Calculated properties

Task: estimate the DFT-PBE result for Cu2NiSn (Pm) (+0.5% uniaxial strain along [100]).
Answer: average volume per atom 14.3 A^3/atom
In experiments on unstrained Cu2NiSn (Fm-3m), the volume is 13.26 Å³/atom (diffraction).

Q: What does DFT-PBE give for V$_{3}$PbC (Pm$\bar{3}$m)?
A: The average volume per atom is 13.8 A^3/atom.

Task: estimate the DFT-PBEsol result for AuCuAl (P3m1) (at 9 GPa).
Answer: average volume per atom 13.9 A^3/atom

Q: What does DFT-PBE give for Sn$_{2}$Si$_{2}$Ge$_{3}$C (Fmm2)?
A: The average volume per atom is 21.8 A^3/atom.